Calculated properties

Crystal	Symmetry	System	lab value	Functional	Remark	Result
AlAsO4	P3121	-1.6% uniaxial strain along [0001]	-	DFT-PBE	-	strain energy 0.915 meV atom⁻¹; applied uniaxial stress (σ > 0 for tension) -1.169 GPa
LiBr	-	sheet, +1.6% biaxial strain in its plane	-	HSE06@PBE	-	theoretical minimum direct band gap 6.455 eV
FePdSi4	R-3m	-2.25% biaxial strain in the (0001) plane	-	DFT-PBEsol	-	density of states within about 0.2 eV of the Fermi energy 0.328 states/eV per atom; strain energy 10.62 meV atom⁻¹; mean biaxial stress (tension positive) -6.199 GPa
SiSn	R3m	-	-	DFT (LDA)	-	ΔHf 0.18 eV per atom
FePdOSe	Pm	-	-	DFT (LDA)	-	volume 12.8 Å3/atom
K2NaCl3	P-3m1	-1.5% biaxial strain in the (0001) plane	-	DFT-PBEsol	-	ε⊥ (normal to the (0001) plane) 1.436 %
AgTe	F-43m	-	-	PET-MAD-S 1.6 (machine-learned potential)	without LO-TO splitting	highest optical phonon frequency at Γ 145 cm⁻¹
KAgGeF₆	F-43m	-	-	PET-MAD-S 1.6 (machine-learned potential)	without LO-TO splitting	highest optical phonon frequency at Γ 616 cm⁻¹
TiCo₆Ge₆	P6/mmm	-2.4% (11-20) biaxial strain	-	DFT-PBEsol	-	volume 12.1 Å3/atom
RuNiAl₄	R-3m	-	-	MACE-MPA-0 (machine-learned potential)	-	bulk modulus B 110 GPa
Ga₂GeSiO₇	Cm	-	-	DFT-PBEsol	without LO-TO splitting	highest optical phonon frequency at Γ 1031 cm⁻¹
BiAlO₃	R3m	+1.5% (0001) biaxial strain	-	revPBE	-	theoretical minimum direct band gap 3.021 eV
B2 LaHg	-	-	-	r²SCAN+D4	-	density of states within about 0.2 eV of the Fermi energy 1.402 states/eV per atom; mean carrier speed at the Fermi energy 3.142 10⁵ m/s
TaNbC₂	R-3m	under uniaxial strain of +1% in the [11-20] direction	-	DFT-PBEsol	-	average lateral strain -0.240 %
SnPbHf₂O₆	Amm2	+1% (010) biaxial strain	-	SevenNet-0 (machine-learned potential)	-	volume 14.7 Å3/atom
Mg4HfN4	P-43m	-	-	DFT-PBE	-	volume 13.3 Å3/atom
Ag₂CuO₃	C2/c	under uniaxial strain of +3% in the [100] direction	-	MACE-MPA-0 (machine-learned potential)	-	volume 13.6 Å3/atom
fcc nickel	-	-	Debye temperature = 390 K (295 K)	DFT (LDA)	-	Debye characteristic temperature from elastic data 526.0 K
PbHgSe₂	-	atomically thin sheet, biaxially strained in plane by -0.75%	-	DFT-r2SCAN	-	hole effective mass (harmonic mean over directions) 0.126 mₑ; strain energy 1.007 meV atom⁻¹; average in-plane stress (tensile positive) -0.502 N/m
pyrite-type palladium diantimonide	-	-3% axial strain along [110] at fixed cross-section	unstrained PdSb2 (Pa-3): band gap = 0 eV (a metal, no gap)	DFT-PBEsol	-	theoretical E_gap 0.00 eV
Ta4NbCr3C4	Pm	+3.6% shear strain between [001] and [010]	-	rev-vdW-DF2	-	density of states within about 0.4 eV of the Fermi energy 0.569 states/eV per atom
CsCl-type MgAu	-	under 4 GPa	-	LAK	-	density of states within about 0.2 eV of the Fermi energy 0.255 states/eV per atom; mean carrier speed at the Fermi energy 13.92 10⁵ m/s
BaZnOS	Cmcm	+1.2% biaxial strain in the (100) plane	unstrained BaZnOS (Cmcm): optical gap = 3.9 eV (give or take 0.3, at an unstated temperature, by diffuse-reflectance spectroscopy)	PBE0@PBE	-	theoretical E_gap 4.24 eV
Sr₃Si₂P₄	C2/c	-	-	DFT-r2SCAN	-	conduction-band effective mass 0.41 mₑ